vdW-DF-C09 gives HfO6V2 (C222, orthorhombic) (-2% biaxial strain parallel to (100)) a density of states within about 0.2 eV of the Fermi level of 0.261 states/eV per atom, a spin polarisation near the Fermi level of 94.13 % and a largest spin moment on one atom of 0.916 μB.
GGA-PBEsol gives a sheet of PtSe2 (+1.5% biaxial strain in its plane) a mean distance to the nearest neighbour of 2.511 Å, a height between the outermost atoms of 2.535 Å, a shortest distance from Pt to its first shell of neighbours of 2.511 Å and a longest distance from Pt to its first shell of neighbours of 2.511 Å.
GGA-PBEsol predicts that BiIn2Sb (P21/m, monoclinic) (+1.6% biaxial strain parallel to (001)) has a density of states within about 0.2 eV of the Fermi level of 0.265 states/eV per atom and a mean in-plane stress, positive in tension of 0.809 GPa.
GGA-PBE gives ScInN2 (R-3m) (+1% biaxial strain in the (10-10) plane) (remark: without LO-TO splitting) a highest zone-center phonon of 554 cm⁻¹.
GGA-PBEsol gives TeY (P-6m2, hexagonal) (at the lattice parameters of ZrTe) a density of states within about 0.2 eV of the Fermi level of 1.197 states/eV per atom and a mean Fermi velocity of 2.895 10⁵ m/s.
r²SCAN predicts that AlGaInSb3 (P63mc, hexagonal) has a calculated band gap of 0.15 eV.
GGA-PBEsol predicts that ZrW3TiC5 (R3m) (at 12 GPa) has a lattice constant a of 3.076 Å, a lattice constant c of 37.56 Å, a density of 12.15 g/cm³, a mean distance to the nearest neighbour of 2.153 Å, a shortest distance from W to its first shell of neighbours of 2.139 Å and a longest distance from W to its first shell of neighbours of 2.171 Å.
GGA-PBEsol predicts that CrMoCN (P-6m2) (at 8 GPa) has a volume of 8.8 Å³ per atom.
GGA-PBE gives Al2GaN7Sc4 (I4mm, tetragonal) (+2.25% biaxial strain parallel to (110)) an electron effective mass of 0.25 electron masses.
Experimentally, unstrained CdTe (F-43m) has a highest zone-centre phonon of 141 cm⁻¹ (Raman scattering). GGA-PBE gives zinc-blende CdTe (-0.5% [001] uniaxial strain) (remark: without LO-TO splitting) a highest zone-center phonon of 146 cm⁻¹.
r²SCAN+rVV10 predicts that MoSeSnTe3 (P3m1, trigonal) has a density of states within about 0.2 eV of the Fermi level of 0.350 states/eV per atom.
GGA-PBE gives LiBiZrTiO6 (Cm) a mean distance from the Li site to its 4 nearest neighbours of 2.126 Å.
GGA-PBEsol predicts that a 2D form of I3Sb has a hole mass (harmonic mean over directions) of 1.661 m_e.
GGA-PBE predicts that AlC6Ta8Ti (P-6m2, hexagonal) has a lowest optical phonon at the zone centre (negative if imaginary) of -80.60 cm⁻¹.
TPSS predicts that 3C-SiC (F-43m) has an energy relative to the Cm structure of -626.3 meV/atom.
optB88-vdW predicts that W2N (P-31m) (remark: doubtful) has a density of states within about 0.2 eV of the Fermi level of 0.541 states/eV per atom.